Within PBEsol, barium magnesium zirconium selenide (BaMgZrSe4) (space group P4/nbm) (biaxially strained by +2.4% in the (001) plane) is found to have an atomic volume of 32.2 Å^3/atom. Within PET-MAD-S 1.6 (machine-learned potential), ordered Ga0.375Al0.625P (space group P3m1) is found to have an atomic volume of 20.5 Å^3/atom. Within PET-OMat-S+D3(BJ) (machine-learned potential), potassium cadmium aluminum sulfide (KCd2AlS4) (space group I-42m) is found to have an elastic constant C44 of 17.85 GPa, an isotropic Poisson ratio (VRH) of 0.343, an isotropic aggregate VP of 4.061 km/s, a transverse sound velocity vt of the polycrystalline aggregate of 1.983 km/s and an elastic Debye temperature θD of 230.8 K. Hf3Ru2Pt intermetallic (space group P4/mmm) was studied in PET-OMat-S (machine-learned potential), where its heat of formation equals -0.83 eV per atom. Within r²SCAN+D4, TeO2 (space group P42/mbc) is found to have a heat of formation of -1.06 eV per atom. Experimentally, TeO2 (P41212) has a formation enthalpy of -322.7 kJ/mol. Within PBEsol, WC-type ZrS (space group P-6m2) (biaxially strained by +2% in the (10-10) plane) (remark: without LO-TO splitting) is found to have a highest Γ-point phonon frequency of 318 1/cm. strontium calcium telluride (SrCa2Te3) (space group P-3m1) was studied in PBEsol, where its effective mass of electrons equals 0.33 m_e. Within PET-OMat-S (machine-learned potential), aluminum indium phosphide (AlIn2P3) (space group P6_322) (remark: doubtful: the cell and its end members may not have kept one structure) is found to have an energy of mixing ΔE_mix (reference states: AlP and InP, both in space group P63/mmc) of 70.96 meV per atom.